DFT results

1. CaNi₂Si₂ in No. 139, at 6 GPa: DFT-LDA a-axis lattice constant 3.851 Å, lattice parameter c 9.386 Å, mass density 5.097 g/cm3, avg. NN distance rNN 2.386 Å, average Ni-site bond length (4 nearest neighbors) 2.237 Å [observed: CaNi2Si2 (I4/mmm) at ambient pressure: a = 3.987, c = 9.672 Å (diffraction)]
2. ordered Sn₀.₃Si₀.₇ in No. 119: DFT (r2SCAN) calculated E_gap 0.0 eV
3. elpasolite Cs₂LiLaI₆: DFT (PBEsol) Voigt-Reuss-Hill Poisson ratio ν_VRH 0.292, polycrystalline longitudinal sound velocity 2.356 km/s, aggregate shear-wave velocity VS 1.277 km/s, Debye temperature ΘD from the average sound velocity 120.9 K
4. MnPtGe in No. 131: MACE-MPA-0 (machine-learned potential) volume per atom 18 A^3/atom
5. InScO3 in P3m1: DFT (PBEsol) volume per atom 12 A^3/atom
6. Mg₆AlSn in No. 187, +2.25% biaxial strain in the (11-20) plane: DFT (PBE) strain perpendicular to the (112̄0) plane -1.612 %
7. In₂GaScAs₄ in No. 156: DFT (PBEsol) volume per atom 27 A^3/atom
8. HfTaC₂ in No. 123: DFT (PBEsol) ab-plane ρ × λ 10.17 10⁻¹⁶ Ω m², ρλ along the c-axis 8.951 10⁻¹⁶ Ω m²
9. LiSrTiH₆ in No. 216, -3% uniaxial strain along [111], other dimensions held: AM05 maximum atom-resolved spin moment 0.777 μB
10. Ti₃SiO₈ in No. 12: DFT (PBEsol) directionally averaged hole effective mass (harmonic mean) 2.156 mₑ
11. ordered Bi₂S₀.₅Se₀.₅Te₂ in No. 12, at 8 GPa: PET-MAD-S 1.6+D3(BJ) (machine-learned potential) volume per atom 28 A^3/atom
12. hexagonal close-packed ruthenium metal: RPBE (remark: without LO-TO splitting) ω_max(Γ) 240 1/cm